{"compound": "TiSrN₂", "space_group": "P4/nmm", "system": "P = 5 GPa", "method": "MACE-MPA-0+D3(BJ) (machine-learned potential)", "cell volume per atom [Å³/atom]": 14}
{"compound": "SnMg₄SiO₈", "space_group": "P2/m", "system": "P = 6 GPa", "method": "rigid-ion Morse (force field)", "cell volume per atom [Å³/atom]": 10}
{"compound": "Cd₅CoO₆", "space_group": "P3m1", "method": "DFT (PBEsol)", "cell volume per atom [Å³/atom]": 15}
{"compound": "CoMo₂S₄", "space_group": "C2/m", "system": "(010)-plane biaxial strain: +2%", "method": "PET-OMat-S (machine-learned potential)", "cell volume per atom [Å³/atom]": 16, "expt.": "unstrained CoMo2S4 (C2/m): volume 15.82 Å³/atom (diffraction)"}
{"compound": "4H-SrMnO3", "space_group": "P63/mmc", "system": "-4.5% biaxial strain in the (0001) plane", "method": "CHGNet 0.3.0 (machine-learned potential)", "remark": "not the ground state", "cell volume per atom [Å³/atom]": 12, "expt.": "unstrained SrMnO3 (P63/mmc): volume 11.64 Å³/atom (diffraction)"}
{"compound": "NiPtCo", "space_group": "Imm2", "system": "(001)-plane biaxial strain: +1%", "method": "MACE-MPA-0 (machine-learned potential)", "cell volume per atom [Å³/atom]": 13}
{"compound": "GaCuS₂", "space_group": "P3m1", "method": "DFT (PBEsol)", "cell volume per atom [Å³/atom]": 19, "expt.": "GaCuS2 (I-42d): volume 18.75 Å³/atom (diffraction)"}
{"compound": "LiBiSe2", "space_group": "P4mm", "method": "PET-MAD-S 1.6 (machine-learned potential)", "cell volume per atom [Å³/atom]": 25}
{"compound": "anti-CdI2-type Ag₂O", "method": "PBE+D3+SOC", "cell volume per atom [Å³/atom]": 14, "expt.": "Ag2O (Pn-3m): volume 17.98 Å³/atom (diffraction)"}
{"compound": "In₂Ca", "space_group": "P6₃/mmc", "method": "SevenNet-l3i5 (machine-learned potential)", "cell volume per atom [Å³/atom]": 28}
{"compound": "hexagonal ZnTe", "space_group": "P6₃mc", "system": "(0001)-plane biaxial strain: +0.8%", "method": "PET-OMat-S (machine-learned potential)", "cell volume per atom [Å³/atom]": 30, "expt.": "unstrained ZnTe (P63mc): volume 27.59 Å³/atom (diffraction)"}
{"compound": "Ni₂CaSrO₄", "space_group": "Pmmm", "method": "PBE+U", "cell volume per atom [Å³/atom]": 13}
{"compound": "ordered In₀.₅Ga₀.₅Bi", "space_group": "R-3m", "method": "PET-MAD-S 1.6 (machine-learned potential)", "cell volume per atom [Å³/atom]": 28}
{"compound": "cubic K2SiF6", "space_group": "Fm-3m", "method": "SCAN", "cell volume per atom [Å³/atom]": 14, "expt.": "volume 14.47 Å³/atom (diffraction)"}
{"compound": "ordered TiSi₀.₅Ge₀.₅", "space_group": "Pmmm", "method": "DFT (PBE)", "cell volume per atom [Å³/atom]": 15}
{"compound": "ordered Ta₀.₅Nb₀.₅N", "space_group": "P-6m2", "system": "+1% uniaxial deformation along [0001]", "method": "PET-OMAD-S (machine-learned potential)", "cell volume per atom [Å³/atom]": 11}
{"compound": "NbWHf2Ge8", "space_group": "Pmmm", "method": "PET-OMAD-S (machine-learned potential)", "cell volume per atom [Å³/atom]": 16}
{"compound": "SrCaHf2O6", "space_group": "I-42m", "method": "MACE-MPA-0 (machine-learned potential)", "cell volume per atom [Å³/atom]": 14}
{"compound": "Al₃Ga₂Sc₂N₇", "space_group": "Cm", "system": "(001)-plane biaxial strain: -3.6%", "method": "DFT (PBEsol)", "cell volume per atom [Å³/atom]": 9}
{"compound": "C16 NiZr₂", "space_group": "I4/mcm", "system": "(100)-plane biaxial strain: +1.5%", "method": "DFT (PBEsol)", "cell volume per atom [Å³/atom]": 18, "expt.": "unstrained NiZr2 (I4/mcm): volume 18.32 Å³/atom (diffraction)"}
{"compound": "InB₂N₂P", "space_group": "Cm", "method": "DFT (PBE)", "cell volume per atom [Å³/atom]": 16}
{"compound": "Pd₃Co₅Fe₈", "space_group": "Cmm2", "system": "(001)-plane biaxial strain: -1.5%", "method": "DFT (PBE)", "cell volume per atom [Å³/atom]": 12}
{"compound": "Nb₂TaHfN₄", "space_group": "P2/m", "method": "DFT (r2SCAN)", "cell volume per atom [Å³/atom]": 11}
{"compound": "AuYLiP₂", "space_group": "Pmmm", "method": "DFT (PBEsol)", "cell volume per atom [Å³/atom]": 17}
{"compound": "ZnAl2S4", "space_group": "I-4", "method": "DFT (r2SCAN)", "cell volume per atom [Å³/atom]": 21, "expt.": "ZnAl2S4 (Fd-3m): volume 17.88 Å³/atom (diffraction)"}
{"compound": "Nb₃Ti₄ZrN₈", "space_group": "R3m", "system": "P = 10 GPa", "method": "CHGNet 0.3.0 (machine-learned potential)", "cell volume per atom [Å³/atom]": 10}
{"compound": "goethite (HFeO₂)", "system": "(001)-plane biaxial strain: +0.75%", "method": "CHGNet 0.3.0 (machine-learned potential)", "remark": "not the ground state", "cell volume per atom [Å³/atom]": 9, "expt.": "unstrained HFeO2 (Pnma): volume 8.63 Å³/atom (273 K, diffraction)"}
{"compound": "FeCaBa₂O₄", "space_group": "Pmmm", "method": "SevenNet-0 (machine-learned potential)", "cell volume per atom [Å³/atom]": 18}
{"compound": "WTaCN", "space_group": "R3m", "method": "DFT (PBEsol)", "cell volume per atom [Å³/atom]": 11}
{"compound": "Ti3Hf2C2N3", "space_group": "I4/mmm", "system": "+0.8% biaxial strain in the (001) plane", "method": "DFT (LDA)", "cell volume per atom [Å³/atom]": 11}
{"compound": "CdZn4S4Te", "space_group": "R3m", "system": "+1% biaxial strain in the (0001) plane", "method": "PET-OMAD-S (machine-learned potential)", "cell volume per atom [Å³/atom]": 22}
{"compound": "InTlMg₂H₆", "space_group": "P4/mmm", "method": "DFT (PBE)", "cell volume per atom [Å³/atom]": 13}